NbCsB2O6 (Pmn2_1, orthorhombic) was studied in HSEsol, where its a equals 7.521 Å, its cell length b equals 3.956 Å and its unit-cell parameter c equals 9.696 Å. As measured, NbCsB2O6 (Pmn21) has a = 7.527, b = 3.988, c = 9.717 Å (diffraction, on the paper's own axes).

Within vdW-DF2, Ag3Ba4Ge20 (Pm-3n, cubic) is found to have an a of 11.428 Å. When it is measured, a = 10.84 Å (diffraction).

Gd2CuO4 (I4/mmm) was studied in DFT-PBEsol, where its a equals 3.853 Å and its unit-cell parameter c equals 11.788 Å. Experiment gives Gd2CuO4 (I4/mmm) a = 3.89, c = 11.85 Å (tetragonal).

TlCuSe2 (I-42d) was studied in DFT (r2SCAN), where its a equals 5.890 Å and its unit-cell parameter c equals 11.838 Å. Measurements on TlCuSe2 (I-42d) find a = 5.83, c = 11.6 Å (chalcopyrite, 298 K).

Within DFT-PBEsol, alpha-As2Te3 (C2/m) is found to have an a of 14.144 Å, a cell length b of 4.024 Å, a unit-cell parameter c of 9.757 Å and a β of 96.15 deg. As measured, it has a = 14.337, b = 4.015, c = 9.887 Å (powder diffraction, on the paper's own axes).

Within r²SCAN0, siderite (FeCO3) (R-3c, rhombohedral) is found to have an a of 4.667 Å and a unit-cell parameter c of 15.294 Å. Experiment gives it a = 4.692, c = 15.38 Å (diffraction).

pyrite-type MnSe2 was studied in r²SCAN+rVV10, where its a equals 6.367 Å. In the lab, it shows a = 6.417 Å (pyrite).

Within rVV10, hcp Dy is found to have an a of 3.609 Å and a unit-cell parameter c of 5.640 Å. Experimentally, it has a = 3.59, c = 5.65 Å (hexagonal).

Within r²SCANh, Li2PbGeS4 (I-42m) is found to have an a of 6.517 Å and a unit-cell parameter c of 7.841 Å. When Li2PbGeS4 (I-42m) is measured, a = 6.522, c = 7.76 Å.

Within revPBE, HgGdCsSe3 (Cmcm, orthorhombic) is found to have an a of 4.402 Å, a cell length b of 16.814 Å and a unit-cell parameter c of 11.386 Å. In experiments on HgGdCsSe3 (Cmcm), a = 4.276, b = 15.877, c = 11.114 Å (153 K, diffraction, on the paper's own axes).

C15 Cr2Nb (Fd-3m, cubic) was studied in LAK, where its a equals 7.215 Å. Experiment gives it a = 6.99 Å.

Within hybrid DFT (HSE06), A15 GaV3 is found to have an a of 4.895 Å. When it is measured, a = 4.821 Å (SiCr3 type).